Task: estimate the PBE result for Cs3Lu2I9 in P-3m1.
Answer: volume per atom 48 Å³/atom

Task: estimate the r²SCAN result for La2FeOsN5 in No. 123.
Answer: largest local moment 2.13 Bohr magnetons, net magnetization 0.22 T, absolute value of the spin polarization at EF 21 % and energy advantage of parallel spin alignment over the best alternative arrangement 15 meV per magnetic atom

Task: estimate the r²SCANh result for Li3BN2 in No. 12.
Answer: net magnetization 0.0 Bohr magnetons per atom

Task: estimate the HSE06 result for RbTmO2 in No. 166 (remark: 4f levels left out).
Answer: calculated minimum vertical gap between the valence and conduction bands 5.36 eV

Q: What does diffusion Monte Carlo on cohesion (with LDA's fixed nodes, against r²SCAN+rVV10) give for SrCaSi in Pnma?
A: The DMC correction to the cohesive energy is -0.34 eV atom⁻¹.

Q: What does r²SCAN give for Cs3NiO3 in No. 38?
A: The largest local moment is 1.66 Bohr magnetons, the net magnetization is 0.00 T and the energy advantage of parallel spin alignment over the best alternative arrangement is -4 meV per magnetic atom.

Task: estimate the PBE result for La3V4O12 in No. 25.
Answer: E_form -2.9 eV atom⁻¹

Q: What does r²SCAN give for Ho3Hg in No. 82 (remark: 4f moments left out; the magnetic order is undecided)?
A: The largest local moment is 0.11 Bohr magnetons, the net magnetization is 0.07 T, the absolute value of the spin polarization at EF is 19 % and the energy advantage of parallel spin alignment over the best alternative arrangement is 14 meV per magnetic atom.

Q: What does r²SCAN give for Mn4Fe3Rh2 in No. 164?
A: The E_form is -0.1 eV atom⁻¹.

Q: What does r²SCAN give for merwinite (Ca3MgSi2O8)?
A: The calculated minimum vertical gap between the valence and conduction bands is 5.87 eV.

Task: estimate the r²SCAN result for Na2CdH4 in P21/m.
Answer: net magnetization 0.0 Bohr magnetons per atom

Task: estimate the r²SCAN result for Tl2TiO3 in Pnma.
Answer: high-frequency dielectric constant ε∞ (r2SCAN) 5.13

Task: estimate the r²SCAN+U+rVV10 result for BaVCl3 in No. 11.
Answer: volume per atom 25 Å³/atom

Task: estimate the r²SCAN+rVV10 result for Bi4GeTe7 in No. 164.
Answer: E_form -0.2 eV atom⁻¹
As measured, Bi4GeTe7 (P-3m1) has a formation enthalpy of -191 kJ/mol (quantitative DTA).

Task: estimate the r²SCAN result for RbRaTeI in No. 216.
Answer: crystal density 4.65 g cm⁻³, energy relative to competing phases 81 meV per atom and cohesive energy per atom 3.22 eV atom⁻¹

Q: What does HSE06 give for Fe2O(PO4) in C2/c?
A: The volume per atom is 11 Å³/atom.
Measurements on Fe2O(PO4) (C2/c) find a volume of 11.10 Å³/atom (diffraction).

Q: What does r²SCAN give for Li7BaCd2 in No. 191?
A: The crystal density is 2.79 g cm⁻³, the energy relative to competing phases is 23 meV per atom, the cohesive energy per atom is 1.64 eV atom⁻¹ and the Fermi-level density of states is 0.50 per eV per atom.

Task: estimate the r²SCAN result for Cs2PtSn in Cmcm.
Answer: E_form -0.3 eV atom⁻¹

Task: estimate the r²SCAN result for MnBe4Si in No. 216.
Answer: shear modulus of elasticity 101 GPa and elastic modulus (E) 246 GPa

Q: What does PBE give for TbNi2Sn2 in No. 11?
A: The crystal density is 8.70 g cm⁻³, the energy relative to competing phases is 12 meV per atom and the Fermi-level density of states is 0.57 per eV per atom.

Q: What does PBE give for AgHgVO4 in No. 5?
A: The crystal density is 6.68 g cm⁻³, the energy relative to competing phases is 34 meV per atom and the cohesive energy per atom is 4.21 eV atom⁻¹.

Task: estimate the r²SCAN result for EuMg2F6 in Fm-3m.
Answer: largest local moment 6.88 Bohr magnetons, net magnetization 0.69 T and energy advantage of parallel spin alignment over the best alternative arrangement 0.8 meV per magnetic atom

Q: What does r²SCAN give for LiMoB4 in No. 191?
A: The shear modulus of elasticity is 132 GPa and the elastic modulus (E) is 311 GPa.

Task: estimate the r²SCAN+U result for Sr2MnFeO6 in No. 225.
Answer: crystal density 5.57 g cm⁻³ and Fermi-level density of states 0.313 per eV per atom